First-principles data

GGA-PBEsol predicts that LaYScTl9 (P3m1) has a ΔHf of -0.3 eV per atom.
SevenNet-l3i5+D3(BJ) (machine-learned potential) predicts that BiSbSe₂Te (R3̄m) has a mean atomic volume of 29 Å3/atom.
GGA-PBE gives a (111) slab of α-Al (film 7.0 angstroms in thickness) (remark: doubtful) a near-Fermi-level density of states (DOS, window half-width ≈ 0.2 eV) of 0.358 states/eV per atom.
r2SCAN meta-GGA predicts that a (112̄0) slab of CSiSn₂ (R3m) (film 5.8 angstroms in thickness) has a near-Fermi-level density of states (DOS, window half-width ≈ 0.2 eV) of 0.507 states/eV per atom.
GGA-PBEsol predicts that a (112̄0) slab of CK₂Sn₂Te (P3m1) (film 3.8 angstroms in thickness) has a near-Fermi-level density of states (DOS, window half-width ≈ 0.2 eV) of 0.655 states/eV per atom.
r2SCAN meta-GGA gives a (100) slab of BLaNiP (P4/nmm) (film 6.0 angstroms in thickness) a surface energy γ of 1.3 J m-2.
PET-OMAD-S (machine-learned potential) predicts that InGaSb2 (P3m1) has a single-crystal elastic constant C44 of 18.91 GPa, a νH of 0.290, a polycrystalline longitudinal elastic wave velocity vl of 3.577 km/s, a polycrystalline shear wave velocity of 1.945 km/s and a Debye temperature from elastic constants of 204.5 K.
GGA-PBE predicts that a (110) slab of ordered Zr₀.₅Ti₀.₅Si₂ (F222) (film 4.3 angstroms in thickness) (remark: doubtful: it includes the strain energy of another functional's geometry) has a surface energy γ of 1.8 J m-2.
PW91 gives substitutional Au on the Ag site (Au_Ag) in AgIn (P6̄m2) (1 out of 18) (remark: doubtful: it includes the strain energy of another functional's geometry) a ΔE_sub of -0.2 eV.
r2SCAN meta-GGA gives MoO₃ (P6/mmm) a mean atomic volume of 15 Å3/atom. In the lab, MoO3 (Pnma) shows a volume of 12.68 Å³/atom (293 K, diffraction).
GGA-PBEsol predicts that the (11-20) surface of Nb2CN (P-3m1) (10.5 Å film) has a mean nearest-neighbour (NN) spacing of 2.130 Å, a z_max − z_min of the slab's atomic positions of 8.988 Å and a smallest interatomic separation of 2.013 Å.
GGA-PBEsol predicts that substitutional O on the N site (O_N) (site 3 of 4) in AlN₆Sc₅ (P2/m) (1 out of 12) has a ΔE_sub of -3.0 eV.
RPBE gives a (112̄0) slab of hexagonal O₃Y₂ (P3̄m1) (film 7.3 angstroms in thickness) an ionization energy of 4.1 eV.
GGA-PBEsol gives a (010) slab of AuCuSn₂ (Imm2) (film 10.5 angstroms in thickness) a mean nearest-neighbour (NN) spacing of 2.637 Å, a z_max − z_min of the slab's atomic positions of 10.23 Å and a smallest interatomic separation of 2.490 Å.
GGA-PBEsol predicts that CdMg₃O₈Zn₄ (P3m1) has a mean atomic volume of 12 Å3/atom.
GGA-PBEsol predicts that a (010) slab of ordered GeS₀.₅Se₀.₅ (Cm) (film 9.6 angstroms in thickness) has an ionization energy of 4.7 eV. Experimentally, GeS0.5Se0.5 (alloy, Pnma) has an ionisation energy of 5.6 eV (XPS).
DFT-LDA gives a (112̄0) slab of wurtzite AlP (P6₃mc) (film 9.6 angstroms in thickness) a surface energy γ of 1.0 J m-2.
GGA-PBEsol gives MgO₃Zn₂ (Cm) a cell parameter a of 11.78 Å, a unit-cell edge length b of 3.259 Å and a c of 7.644 Å.
GGA-PBEsol predicts that ordered Mg₀.₅Zn₀.₅Te (Cm) has a mean atomic volume of 31 Å3/atom.
GGA-PBEsol gives a (001) slab of HfP (Fm3̄m) (film 15.7 angstroms in thickness) (remark: doubtful: it includes the strain energy of another functional's geometry) a surface energy γ of 0.9 J m-2.
PET-MAD-S 1.6+D3(BJ) (machine-learned potential) predicts that InN₃ScY (I4mm) has a bulk modulus K of 179 GPa.
GGA-PBEsol predicts that Al₄NiZn (I422) (remark: without LO-TO splitting) has a highest Γ-point phonon frequency of 335 cm-1.
GGA-PBE predicts that a (112̄0) slab of β-NiS (film 14.1 angstroms in thickness) has a near-Fermi-level density of states (DOS, window half-width ≈ 0.2 eV) of 0.504 states/eV per atom.
GGA-PBEsol gives C₅Ta₄V (Immm) a mean atomic volume of 11 Å3/atom.